Computed values

Compound & Space group & Functional & V/N [Å^3/atom] & observed \\
\hline
ScHfCuGa & F$\bar{4}$3m & DFT (PBEsol) & 17.2 & - \\
Bi$_2$S$_2$Te & Fmmm & SevenNet-l3i5 (machine-learned potential) & 27.7 & - \\
LaGd$_2$Al$_3$F$_{18}$ & Immm & SevenNet-0 (machine-learned potential) & 17.1 & - \\
ZrNi$_6$Sb & P4/mmm & SevenNet-l3i5 (machine-learned potential) & 13.0 & - \\
AgAu$_3$Sn$_4$Sb$_4$ & P$\bar{4}$3m & DFT (r2SCAN) & 26.2 & - \\
LaCu$_2$As$_2$ & Fmmm & DFT (r2SCAN) & 18.7 & - \\
Pb$_2$Sn$_2$Se$_2$STe & Amm2 & r²SCAN+rVV10+SOC & 28.0 & - \\
Sn$_3$Ge$_3$Se$_4$Te$_2$ & Cm & DFT (PBEsol) & 25.6 & - \\
Pt6CoAl2 & Fmmm & DFT (PBEsol) & 14.1 & - \\
NiAs-type cobalt monoantimonide & - & SevenNet-0 (machine-learned potential) & 16.9 & volume = 17.03 Å³/atom (diffraction) \\
TiCo2P2 & I4/mmm & DFT (r2SCAN) & 11.9 & - \\
Au$_6$ZnCu & P4/mmm & PET-OMat-S (machine-learned potential) & 16.8 & - \\
ZrBrCl & P2$_1$/m & r²SCAN+D3(BJ) & 23.9 & - \\
YbPdZn & Pnma & DFT (r2SCAN) & 19.2 & - \\
V$_4$Ni$_3$ & P6/mmm & DFT (r2SCAN) & 11.9 & - \\
Co6Ga5Al & Cmmm & DFT (r2SCAN) & 11.5 & - \\
InGa$_3$P$_4$ & Pm$\bar{3}$m & BEEF-vdW & 18.5 & - \\
HgIn$_4$Sb$_4$Se & Cm & DFT (PBEsol) & 33.7 & - \\
Rb$_2$LiCdF$_6$ & Fm$\bar{3}$m & MS0 & 15.0 & - \\
NaSe (disodium diselenide) & P6$_3$/mmc & DFT (PBEsol) & 24.8 & - \\
Ba$_4$CuAu$_2$Zn & Cm & DFT (r2SCAN) & 34.1 & - \\
AuAlS$_2$ & P2/c & hybrid DFT (HSE06) & 18.8 & - \\
ZnIn$_8$ & I4/mmm & PET-OMAD-S (machine-learned potential) & 24.4 & - \\
Bi$_4$SeS$_2$Te$_3$ & Pm & r²SCAN+D3(BJ) & 30.8 & - \\
HfPt$_2$Pb & P4/mmm & hybrid DFT (HSE06) & 19.0 & - \\
HfN (hafnium(III) nitride) & P6$_3$/mmc & MACE-MPA-0 (machine-learned potential) & 11.7 & HfN (Fm-3m): volume = 11.53 Å³/atom (diffraction) \\
HfCrFeAl & F$\bar{4}$3m & MACE-MPA-0 (machine-learned potential) & 14.4 & - \\
KRuS3 & R-3m & DFT (r2SCAN) & 22.9 & - \\
LaPtGa$_2$Al$_4$ & P4/mmm & rMS-RPBEl & 19.1 & - \\
YPo & Fm$\bar{3}$m & HISS & 31.3 & volume = 30.53 Å³/atom (diffraction) \\
Ca$_3$LaRh$_4$Sn$_8$ & Cm & DFT (r2SCAN) & 22.6 & - \\
Co$_2$Pd$_3$Ni$_2$ & R3m & SevenNet-l3i5 (machine-learned potential) & 13.1 & - \\